r²SCAN predicts that the ZrNb₂C₃(010) surface in No. 71 (9.0 Å thick film) has a work function φ of 3.4 eV. r²SCAN predicts that Lu substituting for W (12-fold site) in W in Pm-3n (1 in 32) (remark: doubtful) has a substitution energy E_sub of 2.7 eV. r²SCAN predicts that Cl incorporated on the I sublattice in RbH₂SeI in No. 51 (25% Cl-doped) (remark: doubtful) has a unit-cell edge length a of 9.895 Å, a lattice parameter c of 6.300 Å, an avg. dopant–NN distance (2 neighbors) of 2.577 Å and a volumetric strain based on volume per atom of -6.284 %. HSE12 gives Al substituting for Ga in chalcopyrite CuGaTe2 in I-42d (1 in 10) a computed maximum gap around the Fermi energy of 1.822 eV and a computed highest occupied to lowest unoccupied eigenvalue gap of 1.822 eV. In the lab, undoped CuGaTe2 (chalcopyrite, I-42d) shows a band gap of 1.23 eV. HSE06 gives a slab model of the (101̄0) surface of TiCu₂ (~7 Å thick) a work function φ of 4.8 eV. r²SCAN predicts that a neutral Pd-on-Ga antisite in Zr2Pd2Cu2GaAl in P-4m2 (32-atom cell, from the pure elements) has a formation energy of 0.5 eV. r2SCAN+rVV10 predicts that the CsCl-type ScIr(110) surface (9.0 Å thick film) has an E_surf of 2.3 J/m2. PBEsol predicts that Ni incorporated on the Ru sublattice in RuCuAl₃ in No. 107 (1 out of 5) has a density of states within about 0.4 eV of the Fermi energy of 0.328 states/eV per atom. r²SCAN predicts that Mg₇CuSi₄ in No. 2 (near configuration) has a density of states within about 0.4 eV of the Fermi energy of 0.245 states/eV per atom and a pair binding energy (negative = bound) of -0.106 eV. MGGAC gives the neutral W vacancy (site 3 of 3) in ordered W₀.₇₅Mo₀.₂₅ in No. 139 (simulation box of 32 atoms) a density of states within about 0.4 eV of the Fermi energy of 0.486 states/eV per atom. r²SCAN gives Sb incorporated on the Sn sublattice (site 2 of 4) in Si₆CSn₄Ge in No. 1 (1 out of 12) a density of states within about 0.4 eV of the Fermi energy of 0.160 states/eV per atom. PBEsol gives La incorporated on the Sr sublattice (site 2 of 2) in Sr₃ScFe₂O₉ in No. 164 (1 out of 9) (remark: doubtful: the cell isn't fully relaxed) a substitution energy E_sub of -2.5 eV. TM gives Sb incorporated on the Si sublattice in Zr₃GeSi in No. 12 (1 out of 6) a density of states within about 0.4 eV of the Fermi energy of 0.703 states/eV per atom. HSE06 gives Zr incorporated on the Nb sublattice in LiNbTe₂ in No. 194 (1 out of 8) a computed maximum gap around the Fermi energy of 0.630 eV and a computed highest occupied to lowest unoccupied eigenvalue gap of 0.000 eV. PBEsol gives Co incorporated on the Ni sublattice in RuRh₂NiAl₄ in No. 38 (1 out of 4) a substitution energy E_sub of 0.0 eV. r2SCAN+SOC gives Ca₂RuZn₆ in No. 164 an average volume per atom of 18 Å^3/atom. r2SCAN+rVV10 gives the neutral Fe vacancy in YFeSi in No. 129 (simulation box of 24 atoms) a density of states within about 0.4 eV of the Fermi energy of 0.770 states/eV per atom. LDA predicts that Hf substituting for Y in YNi5B2 in Immm (1 in 4) has a density of states within about 0.4 eV of the Fermi energy of 0.531 states/eV per atom. HSE06 predicts that the Pb₄SnSe₄Te(112̄0) surface in No. 166 (4.3 Å thick film) has a computed E_g (direct) of 1.937 eV. In the lab, bulk Pb4SnSe4Te (alloy, Fm-3m) shows a band gap of 0.14 eV (300 K, handbook value). SevenNet-l3i5 (machine-learned potential) predicts that the Ti₆Al₂O(0001) surface in No. 164 (9.3 Å thick film) has an E_surf of 1.6 J/m2. PET-OMat-S (machine-learned potential) predicts that V₄Mo₅ in No. 139 has a C44 of 47.82 GPa, an isotropic Poisson ratio (VRH) of 0.363, a longitudinal sound speed in the polycrystalline material of 6.001 km/s, a polycrystalline shear wave velocity of 2.781 km/s and a Debye temperature from elastic wave velocities of 380.9 K. r2SCAN+SOC predicts that Ge substituting for B in AlBNP in Pmc21 (1 in 8) has a substitution energy E_sub of 2.3 eV. r²SCAN gives Na4AgI5 in R-3m a unit-cell edge length a of 4.519 Å and a lattice parameter c of 55.31 Å. PBEsol gives Sc₃Zr₃MnBiSb in No. 174 (remark: doubtful: it relaxed to a cell whose proportions differ from the given one's by over 8%) a computed energy band gap of 0.0 eV. PBEsol predicts that Ag incorporated on the Co sublattice in C15 TiCo₂ in No. 227 (1 out of 16) has a substitution energy E_sub of 2.0 eV. PBEsol gives TaMn₂Co₃ in No. 65 a wavenumber of the lowest-lying optical phonon at the Brillouin zone centre (negative if imaginary) of 113.2 cm-1. r²SCAN gives Li2RaGeTe2Se2 in Fmm2 an effective mass of electrons of 0.39 mₑ. r²SCAN gives the (10-10) surface of WMoC in P-3m1 (10.5 Å film) an E_surf of 3.2 J/m2. TM predicts that BaPb2Nb2O8 in R3m has a computed energy band gap of 3.4 eV. r²SCAN gives Zn incorporated on the Cu sublattice in YCuF₆ in No. 148 (1 out of 4) a computed maximum gap around the Fermi energy of 5.538 eV and a computed highest occupied to lowest unoccupied eigenvalue gap of 0.000 eV. r²SCAN gives Ga incorporated on the Zn sublattice (site 2 of 2) in MgCdZnSe₃ in No. 156 (1 out of 6) (remark: doubtful: the moment doesn't fit the electron count, so bands are partly filled on this k-mesh) a net magnetic moment of the simulation cell (spin only) of 0.778 μ_B and a largest local magnetic moment (spin contribution) of 0.201 μ_B. r2SCAN-L gives Sr₂CaNbO₆ in No. 14 a density of states within about 0.4 eV of the Fermi energy of 1.010 states/eV per atom.